Simulation summary

compound  symmetry  system  theory  result  observed
Li2PdH4  I4/mmm, #139  -  DFT-PBEsol  volume 9.1 Å³ per atom  -
theta-TaN  P-6m2  -  DFT (LDA)  volume 10.4 Å³ per atom  volume = 10.78 Å³/atom (diffraction)
CuZn2Mn9O16  C2, #5  -  PBE+U  lattice constant a 8.288 Å; lattice constant b 8.232 Å; lattice constant c 9.331 Å; β of the conventional cell 90.10 °  -
ordered Ga0.75Al0.25N  Pm, #6  biaxial ε_∥ = -1%, (001) plane  GFN1-xTB (tight binding)  volume 12.6 Å³ per atom  -
CuPt-ordered Ga0.5Al0.5As  R3m, #160  -0.75% uniaxial strain parallel to [0001]  GFN1-xTB (tight binding)  lowest optical phonon at the zone centre (negative if imaginary) 42.59 cm⁻¹  -
BaCaSn2O6  Amm2  on the lattice of BaCaTi2O6  TPSS  hole mass (harmonic mean over directions) 1.140 m_e  -
CrTeMoO9  Amm2, #38  -  MACE-MPA-0 (machine-learned potential)  volume 13.8 Å³ per atom  -
TaWSe4  P2/m, #10  -  DFT (LDA)  formation energy -0.53 eV per atom  -